When Hf5Ga3 (P6_3/mcm) ((0001)-plane biaxial strain: +2.4%) is calculated with PET-MAD-S 1.6 (machine-learned potential), the cell volume per atom is 20.1 A^3/atom. Experimentally, unstrained Hf5Ga3 (P63/mcm) has a volume of 19.48 Å³/atom (diffraction).
We ran PET-OMAD-S (machine-learned potential) on InGaSeTe (P4/mmm) and found that its min. optical phonon freq. at Γ (imag. as negative) is -70.78 1/cm.
We ran GGA-PBE on magnetite (Fe3O4) and found that its formation energy per atom is -1.28 eV atom⁻¹. Experimentally, Fe3O4 (Fd-3m) has a formation enthalpy of -1118.4 kJ/mol (magnetite, α, 298 K).
When MgZnSSe (P3m1) ((0001)-plane biaxial strain: +1.5%) is calculated with PET-OMAD-S (machine-learned potential), the total energy per atom referenced to zero strain is 3.167 meV per atom and the direction-averaged in-plane stress σ_ip (positive for tension) is 1.467 GPa.
We ran GGA-PBEsol on LaScS3 (Pnma) ((010)-plane biaxial strain: -0.75%) and found that its m_e* is 0.85 mₑ.
When magnesite (MgCO3) (R-3c) (+3.6% uniaxial strain along [11-20]) is calculated with PET-OMat-S (machine-learned potential), the cell volume per atom is 9.8 A^3/atom. In experiments on unstrained MgCO3 (R-3c), the volume is 9.32 Å³/atom (diffraction).
When TiO2 (P3_221) ([1-100] axis strained uniaxially by -1.6%) is calculated with PBEsol+U (remark: doubtful), the direction-averaged hole mass m_h (harmonic mean) is 1.727 mₑ. When unstrained TiO2 (anatase, I41/amd) is measured, the hole mass is 0.8 m_e (298 K).
When Ba2HfZrO6 (P4/mmm) (at 4.5 GPa) is calculated with MACE-MPA-0 (machine-learned potential), the cell volume per atom is 14.7 A^3/atom.
When KHgSb (P63/mmc) is calculated with DFT-LDA, the min. optical phonon freq. at Γ (imag. as negative) is -31.87 1/cm.
We ran GGA-PBEsol on Zr3Cu (Pm-3m) ([111] axis strained uniaxially by -1.5%) and found that its cell volume per atom is 19.1 A^3/atom.
When B2S2Te (I4_1md) (-3.6% uniaxial deformation along [110], cell otherwise fixed) is calculated with HSE, the theoretical minimum direct band gap is 2.530 eV.
We ran rev-vdW-DF2 on trigonal Se and found that its m_e* is 0.10 mₑ.
When 1T-PtSe2 (P-3m1) (at 1 gigapascals) is calculated with DFT-LDA (remark: without LO-TO splitting), the highest optical phonon frequency at Γ is 221 1/cm.
When CaIrO3-type NaMgF3 (optimized starting from the Cmc2_1 phase) is calculated with PBEsol+D3, the structural energy difference relative to the Pnma form is 25.62 meV per atom.
When ordered Sn0.5Si2.5N4 (Pm) is calculated with HSE06@PBE, the theoretical E_gap is 4.51 eV.
When RuCo7 (P4/mmm) is calculated with GGA-PBEsol, the mass density is 9.925 g cm⁻³, the avg. NN distance r_NN is 2.456 Å, the a is 3.512 Å, the c-axis length is 6.968 Å and the average of the 12 shortest interatomic distances from the Ru site is 2.494 Å.